Simulation summary

formula	space group	case	observed	theory	remark	result
Sn$_{16}$In$_{31}$CoSe$_{16}$	P2	-	-	r²SCAN+rVV10	-	density 5.48 g/cm³; energy above competing phases 78 meV/atom; cohesive energy 3.16 eV/atom; states at Fermi level 0.00 per eV per atom
Sr8Cu8BrF31	Cm	-	-	r²SCAN+U	-	formation energy -3.01 eV per atom
Cu2MgSnTe4	I-42m	-	-	r²SCAN+rVV10	no self-trapped carrier was found	hole self-trapping energy 0.00 eV
V$_{15}$CrSi$_{8}$O$_{56}$	P1	-	-	r²SCAN	the magnetic order is undecided	net magnetic moment 0.01 μB per atom
GaNb$_{36}$Si$_{23}$	Pmm2	-	-	r²SCAN	-	shear modulus 120 GPa; Young's modulus 300 GPa
Ir$_{5}$Fe$_{3}$	Cmmm	-	-	r²SCAN	-	elongation of the equilibrium shape 1; flatness of the equilibrium shape 1.02; mean surface energy of the equilibrium shape 2.47 J/m²; formation energy of a 5 nm particle 0.154 eV per atom; sphericity of the equilibrium shape 0.93
Ga$_{2}$S$_{3}$ (gallium(III) sulfide)	I4$_{1}$md	no spin	Ga2S3 (Cc): volume 21.34 Å³/atom (294 K, diffraction)	r²SCAN	-	volume 24.5 Å³ per atom
Cd$_{4}$HgS$_{5}$	R3m	interstitial O atom	-	the study of a defect in DD-RSH-CAM (with r²SCAN+rVV10's lattice and size correction)	-	defect's donor level by DD-RSH-CAM, below the conduction-band bottom 1.04 eV; defect's deepest level by DD-RSH-CAM, from the nearer band edge 0.98 eV
CdMg$_{4}$S$_{5}$	P3m1	-	-	r²SCAN	-	electronic permittivity by r2SCAN 4.05
NiAg$_{24}$P$_{23}$S$_{24}$	Cm	-	-	r²SCAN	-	net magnetic moment 0.00 μB per atom
In$_{15}$HoSb$_{16}$	Cm	(001) face	-	r²SCAN+rVV10	-	surface energy 0.48 J/m²
CaAl$_{2}$O$_{4}$ (monocalcium aluminate)	P2$_{1}$/c	-	-	r²SCAN+rVV10	-	shear modulus 50 GPa; Young's modulus 127 GPa
CuAl2-type iron distannide	-	(101) face	-	r²SCAN	-	surface energy 0.75 J/m²
InGeTe	R$\bar{3}$m	(0001) face	-	the study of adsorption in HSE06 (starting from r²SCAN+rVV10's structures)	-	adsorption energy of O by HSE06 2.65 eV; adsorption energy of S by HSE06 1.83 eV; adsorption energy of O less that of S by HSE06 0.83 eV
WTaCsO$_{6}$	Ima2	-	-	DD-r²SCANH with spin-orbit coupling	-	excess of the least direct gap over the band gap by DD-r2SCANH 0.17 eV
SiS$_{2}$ (silicon disulfide)	P2$_{1}$/c	-	-	DD-r²SCANH	-	excess of the least direct gap over the band gap by DD-r2SCANH 0.22 eV
Cu$_{7}$Ge	Fm$\bar{3}$m	-	-	r²SCAN	-	volume 11.9 Å³ per atom
In$_{15}$ScSb$_{16}$	Cm	(043) face	-	r²SCAN+rVV10	-	surface energy 0.50 J/m²
Y$_{2}$O$_{2}$Te (yttrium oxytelluride)	I4/mmm	-	-	r²SCAN	-	elongation of the equilibrium shape 1; flatness of the equilibrium shape 1.44; share of the equilibrium shape on its main form of face 41 %; mean surface energy of the equilibrium shape 0.841 J/m²; formation energy of a 5 nm particle -3.123 eV per atom; sphericity of the equilibrium shape 0.92
Zr$_{8}$C$_{3}$N$_{2}$	C2/m	interstitial Zn atom	-	r²SCAN	-	binding energy of one added Zn atom -1.86 eV; voltage for one added Zn atom -0.93 V; volume that one added Zn atom takes up 15.5 Å³; change of the cell's net moment with one Zn atom added 0.00 μB
BiYO$_{3}$	R3c	-	-	HSE06	-	net magnetic moment 0.00 μB per atom
Y$_{3}$Se$_{2}$	R$\bar{3}$m	(01$\bar{1}$2) face	-	r²SCAN	-	work function 2.88 eV
Nb$_{25}$Ba$_{4}$O$_{40}$	P2/m	(001) face	-	r²SCAN	-	adsorption energy of F by r2SCAN -1.561 eV
Ir$_{2}$OsHf$_{2}$Ca	P$\bar{3}$m1	-	-	r²SCAN	-	formation energy -0.64 eV per atom